Computed values

HfZr3N4 (P-3m1, #164), ordered, space group P-3m1, 25% unlike pairs by r2SCAN → E_form -1.95 eV per atom
InSc2BN4 (Cm, #8), biaxially strained by -0.75% in the (010) plane by r2SCANh → calculated smallest direct gap 1.902 eV
WMoO6 (Pmm2) by PBEsol (remark: doubtful: the gap is so narrow that the bands may be inverted) → me* 0.22 m₀
Ga3Al2P2As3 (R3m, #160) by PBE → volume 22.5 Å3/atom
Fe3Au (Pm-3m, #221) by WC (remark: doubtful) → ⟨vF⟩ 3.352 10⁵ m/s
aluminium niobate (I-4m2, #119) by PBE (remark: doubtful: it includes the strain energy of another functional's geometry) → E_form -2.75 eV per atom
K6MnTe4 (P63mc, #186), FM spin arrangement by PBEsol → net magnetization 0.45 Bohr magnetons per atom
4H-SiC (P63mc), started as P63mc (form 1) by PBE → volume 10.5 Å3/atom [experiment: SiC (R3m): volume = 10.35 Å³/atom (diffraction)]
Hf2VNi (P4/mmm, #123) by PBEsol → N(E) within ~0.2 eV of EF 1.139 states/eV per atom, ⟨vF⟩ 3.126 10⁵ m/s, spin polarization near the Fermi level -1.74 %, largest local magnetic moment (spin contribution) 0.189 Bohr magnetons
YSc2N3 (C2/m), C2/m order with 44% unlike pairs by PET-OMAD-S+D3(BJ) (machine-learned potential) → energy difference ΔE with respect to the C2/m arrangement having 50% dissimilar-atom pairs -8.655 meV atom⁻¹
Fe3IrPt3Ni (P2/m, #10) by PBEsol → calculated band gap Eg 0.00 eV
LaFeSi (P4/nmm, #129), -4.5% [001] uniaxial strain by vdW-DF-cx → lowest optical phonon frequency at Γ (imaginary shown as negative) 102.5 1/cm
RbMg4ScAs4 (P2/m) by r2SCAN0 → calculated smallest direct gap 2.152 eV
AuCu3-type YTl3 (Pm-3m) by PBE → ⟨vF⟩ 6.603 10⁵ m/s, Hill shear modulus 15.76 GPa, Hill Young's modulus EH 42.50 GPa, elastic modulus C11 62.15 GPa, elastic modulus C12 38.87 GPa, elastic modulus C44 19.32 GPa
In3P2As (P3m1, #156) by PBEsol+D3(BJ)-ATM → lowest optical phonon frequency at Γ (imaginary shown as negative) 40.03 1/cm
SbGaS3 (R3c, #161), under 0.5 GPa by PBEsol → hole effective mass mh* harmonically averaged over directions 0.440 m₀, elastic modulus C11 89.09 GPa, elastic modulus C12 76.17 GPa, elastic modulus C13 29.81 GPa, elastic modulus C33 66.07 GPa